{"formula": "tetragonal Cd2GeTe4", "sg": "I-42m", "xc": "DD-r2SCANH", "computed smallest direct gap [eV]": 1.974}
{"formula": "triclinic C7H10NO5P", "sg": "P-1", "lab value": "a = 4.876, b = 9.46, c = 10.08 Å (single crystal, 100 K, single-crystal X-ray diffraction, on the paper's own axes)", "xc": "r2SCAN+D3(BJ)", "lattice constant a [Å]": 4.801, "lattice constant b [Å]": 9.394, "lattice constant c [Å]": 9.914, "density [g/cm³]": 1.707, "mean distance to the nearest neighbour [Å]": 1.162, "shortest distance from N to its first shell of neighbours [Å]": 1.040}
{"formula": "trigonal titanium zirconium tantalum selenide TiZrTaSe6", "sg": "P3m1", "xc": "rVV10", "elastic constant C33 [GPa]": 49.02, "elastic constant C44 [GPa]": 13.55, "Poisson's ratio (Hill average)": 0.240}
{"formula": "cubic calcium titanium tin oxide Ca2TiSnO6", "sg": "Fm-3m", "xc": "MACE-MPA-0 (machine-learned potential)", "formation energy [eV per atom]": -2.73}
{"formula": "tetragonal Ti2MnIn intermetallic", "sg": "P4/mmm", "xc": "MS2", "computed band gap [eV]": 0.00}
{"formula": "Y2Hg2In", "sg": "P4/mbm", "case": "-1.5% biaxial strain in the (100) plane", "xc": "r2SCAN", "density of states within about 0.2 eV of the Fermi level [states/eV per atom]": 0.590, "energy relative to the unstrained cell [meV/atom]": 3.467, "mean in-plane stress, positive in tension [GPa]": -1.474}
{"formula": "hexagonal Hf3Pd2Sn3 intermetallic", "sg": "P-62m", "xc": "HSE03", "computed band gap [eV]": 0.00}
{"formula": "tetragonal lanthanum iron nitride La3Fe2N6", "sg": "I4/mmm", "xc": "r2SCAN", "computed band gap [eV]": 0.00}